DFT results

hafnium zirconium sulfide (HfZr3S12), ultrathin sheet; PBE (remark: doubtful: it includes the strain energy of another functional's geometry); formation energy -1.23 eV per atom
hexagonal zirconium molybdenum nitride (ZrMoN2) [P-6m2]; PBEsol; formation energy -1.08 eV per atom
SbNbSe4 [P2/m], sheet, 1 layer; rVV10 (remark: doubtful: it includes the strain energy of another functional's geometry); formation energy -0.33 eV per atom
monoclinic LiSrCa3GaAs4 [Cm]; PET-OMat-S (machine-learned potential); formation energy -1.00 eV per atom
rhombohedral gallium bismuth oxide (GaBiO3) [R3c]; PBE; formation energy -1.49 eV per atom
tetragonal strontium calcium tin oxide (SrCaSn2O6) [I-42m]; SevenNet-l3i5 (machine-learned potential); formation energy -2.19 eV per atom
monoclinic Cd2ZnHgSSe3 [Pm]; PBE; formation energy -0.55 eV per atom
rhombohedral Ni3C; r²SCAN (remark: doubtful: it includes the strain energy of another functional's geometry); formation energy 0.05 eV per atom [lab value: Ni3C (hexagonal, R-3c): formation enthalpy = 36 kJ/mol (298 K)]
orthorhombic Cd2SeSO8 [Amm2]; PBE; formation energy -1.11 eV per atom
L12 LaPb3; r²SCAN (remark: doubtful: it includes the strain energy of another functional's geometry); formation energy -0.56 eV per atom [lab value: formation enthalpy = -229 kJ/mol, or -0.594 eV per atom (give or take 0.022, at 300 K, by direct isoperibol calorimetry)]
tetragonal lutetium zirconium antimonide (LuZrSb) [I4/mmm]; PBE; formation energy -0.73 eV per atom
monoclinic intermetallic CoNiAl2 [P2/m]; LDA (remark: doubtful: it includes the strain energy of another functional's geometry); formation energy -0.32 eV per atom
PdAuCuSn2 [P3m1]; PET-OMAD-S (machine-learned potential); formation energy -0.24 eV per atom
monoclinic titanium tin sulfide (TiSnS4) [C2/m]; LDA (remark: doubtful: it includes the strain energy of another functional's geometry); formation energy -0.91 eV per atom
tetragonal sodium mercury oxide (Na2HgO2) [I4/mmm]; PBE; formation energy -1.07 eV per atom
orthorhombic zirconium tantalum silicide (ZrTa2Si6) [C222]; PBEsol; formation energy -0.61 eV per atom
monoclinic iron titanium sulfide (FeTi2S4) [C2/m]; PBEsol (remark: doubtful: it includes the strain energy of another functional's geometry); formation energy -1.27 eV per atom
rhombohedral indium aluminum oxide (InAlO3) [R3c]; LAK (remark: doubtful: it includes the strain energy of another functional's geometry); formation energy -2.60 eV per atom
trigonal Al2PAs [P3m1]; r²SCAN (remark: doubtful: it includes the strain energy of another functional's geometry); formation energy -0.68 eV per atom
monoclinic hafnium zirconium nitride (HfZrN2) [C2/m]; r²SCAN (remark: doubtful: it includes the strain energy of another functional's geometry); formation energy -1.92 eV per atom
monoclinic intermetallic Ta3Co8Al [C2/m]; r²SCAN (remark: doubtful: it includes the strain energy of another functional's geometry); formation energy -0.14 eV per atom
orthorhombic intermetallic Fe3Co2Ni [Cmmm]; PBE; formation energy -0.01 eV per atom
Ti2Sn2S7Se [Cm]; LDA (remark: doubtful: it includes the strain energy of another functional's geometry); formation energy -0.93 eV per atom
trigonal intermetallic CoNiCu2Al6 [P3m1]; PBEsol; formation energy -0.43 eV per atom
α-CdSO4; LDA; formation energy -1.60 eV per atom [lab value: formation enthalpy = -933 kJ/mol (orthorhombic, 298 K)]
NiRu3Si8 [Pm-3m]; PET-OMat-S (machine-learned potential); formation energy -0.32 eV per atom
monoclinic HfTaTiVSi8 [Cm]; PET-MAD-S 1.6 (machine-learned potential); formation energy -0.42 eV per atom
monoclinic Nb6C5 [C2/m]; PBEsol; formation energy -0.72 eV per atom
Al2H3P3O9 [P63/m]; RPBE (remark: doubtful: it includes the strain energy of another functional's geometry); formation energy -1.93 eV per atom
trigonal magnesium beryllium oxide (MgBeO2) [P3m1]; PBEsol; formation energy -2.59 eV per atom
orthorhombic platinum gold aluminum phosphide (Pt10AuAlP2) [Pmmm]; PBE; formation energy -0.39 eV per atom
NbWSn2S8 [Cm], sheet, 1 layer; PET-OMAD-S (machine-learned potential) (remark: doubtful: it includes the strain energy of another functional's geometry); formation energy -0.43 eV per atom